Calculated properties

When orthorhombic HfTiNbN3 in Imm2, no. 44 is calculated with PBEsol, the V/N is 10 Å³ per atom.
In experiments on Bi2Pd (C2/m), the volume is 24.95 Å³/atom (diffraction). We ran PBE on alpha-Bi2Pd and found that its V/N is 26 Å³ per atom.